Computed values

According to GGA-PBE, an isolated sheet of cobalt chloride (+1% uniaxial strain along the shortest lattice vector) has an electron affinity of 5.89 eV.

According to GGA-PBEsol, tetragonal PZT 50/50 (space group #107) ((001) biaxial strain, ε = -0.75%) (remark: without LO-TO splitting) has a highest zone-center phonon frequency of 806 cm⁻¹.

When MnAl6 (Cmcm) is measured, a = 7.552, b = 6.498, c = 8.87 Å (on the paper's own axes). When unstrained MnAl6 (Cmcm) is measured, the density is 3.3065 g/cm³ (single crystal, contains slight Zn, Zn0.03Mn0.96Al6, X-ray density). According to GGA-PBE, orthorhombic MnAl$_6$ ((001) biaxial strain, ε = +2.25%) has a lattice constant a of 7.695 Å, a lattice constant b of 6.599 Å, a lattice constant c of 8.708 Å, a density of 3.257 g/cm³, a mean distance to the nearest neighbour of 2.522 Å and a shortest distance from Al to its first shell of neighbours of 2.452 Å.

According to PBE+U, orthorhombic Ag$_2$MnGe$_2$O$_6$ (space group #43) has a lattice constant a of 8.184 Å, a lattice constant b of 22.25 Å and a lattice constant c of 7.659 Å.